Simulation summary

Cu2In2S3Se (C2), -1% equibiaxial strain in (001) / DFT (PBEsol) / cell volume per atom: 21.4 A^3/atom
Ti5C2N3 (C2/m), +1.5% equibiaxial strain in (001) / DFT (PBEsol) / cell volume per atom: 9.8 A^3/atom
hexagonal TaB2 / WC / cell volume per atom: 9.1 A^3/atom; vs measured: volume 8.81 Å³/atom (diffraction)
CdCo2O3 (C2/m), +2% biaxial strain in the (001) plane / DFT (PBE) / cell volume per atom: 10.9 A^3/atom
TiSi3O8 (P3m1), P3m1 configuration, 50% heteroatomic pairs / rigid-ion Morse (force field) / cell volume per atom: 18.5 A^3/atom
Ga2CS (R3m) / DFT (PBE) / cell volume per atom: 16.7 A^3/atom
Mg-Nd-Co compound MgNd4Co (F-43m) / DFT (PBE) / cell volume per atom: 28.5 A^3/atom
eta-Hf3N2, uniaxially strained by -1% along [0001] / MACE-MPA-0 (machine-learned potential) / cell volume per atom: 13.8 A^3/atom
Mo3ReS8 (molybdenum rhenium sulfide) (Pmm2) / GFN1-xTB (tight binding) (remark: doubtful: it relaxed to a cell whose proportions differ from the given one's by over 8%) / cell volume per atom: 17.7 A^3/atom
Rh-Sn compound Rh2Sn (Pnma), uniaxially strained by +2% along [010] / DFT (PBE) / cell volume per atom: 16.2 A^3/atom; vs measured: unstrained Rh2Sn (Pnma): volume 15.94 Å³/atom (diffraction)
MgCd2S2Se (P3m1), -2.4% biaxial strain in the (11-20) plane / DFT-LDA / cell volume per atom: 24.2 A^3/atom
CoSe (cobalt selenide) (Cmcm), +1% equibiaxial strain in (001) / DFT (PBE) / cell volume per atom: 15.0 A^3/atom; vs measured: unstrained CoSe (P63/mmc): volume 15.12 Å³/atom (diffraction)
Fe-Pt-Ni compound FePtNi2 (F-43m) / MACE-MPA-0 (machine-learned potential) / cell volume per atom: 12.7 A^3/atom
pyrite-type ZnSe2 (Pa-3) / WC / cell volume per atom: 20.8 A^3/atom
cubic Sr2Si / SevenNet-l3i5 (machine-learned potential) / cell volume per atom: 37.9 A^3/atom; vs measured: Sr2Si (Pnma): volume 33.35 Å³/atom (diffraction)
CdGeN2 (P3m1), +1% equibiaxial strain in (0001) / DFT-LDA / cell volume per atom: 13.4 A^3/atom
Mn-Ni-In compound MnNi4In (P63mc) / DFT (PBE) / cell volume per atom: 12.9 A^3/atom
ordered Sn0.5Ge0.5O2 (Pmn21), -2% equibiaxial strain in (010) / DFT (PBE) / cell volume per atom: 11.0 A^3/atom
wurtzite ZnO (P63mc), uniaxially strained by +3% along [0001] / PET-OMAD-S (machine-learned potential) / cell volume per atom: 11.9 A^3/atom; vs measured: unstrained ZnO (P63mc): volume 11.80 Å³/atom (diffraction)
Ag (Im-3m) / GFN1-xTB (tight binding) / cell volume per atom: 19.1 A^3/atom; vs measured: Ag (Fm-3m): volume 17.05 Å³/atom (293 K, diffraction)
B6N5Sb (P-62m) / rev-vdW-DF2 / cell volume per atom: 10.8 A^3/atom
ScVAs2 (R-3m), +0.8% biaxial strain in the (0001) plane / PET-OMat-S (machine-learned potential) / cell volume per atom: 18.3 A^3/atom
Cr3Ru3P2 (chromium ruthenium phosphide) (Pm) / DFT (PBEsol) / cell volume per atom: 12.4 A^3/atom
ordered Zr0.5Ti0.5S2 (P-4m2) / WC / cell volume per atom: 18.9 A^3/atom